Crystal  Symmetry  Case  Functional  Remark  Average volume per atom [Å³ per atom]  expt.
MgZn4Se3Te2  R3m  -1% biaxial strain in the (0001) plane  r2SCAN+rVV10  -  25.2  -
LaN  P63/mmc  -  revPBE0  -  21.5  LaN (Fm-3m): volume = 18.62 Å³/atom (diffraction)
VSeCl  P21/m  -  rVV10  doubtful: the run may have ended in a false, metastable or unconverged electronic or spin state  20.5  -
Zr2InMg  P4/mmm  -  PET-OMAD-S (machine-learned potential)  -  21.4  -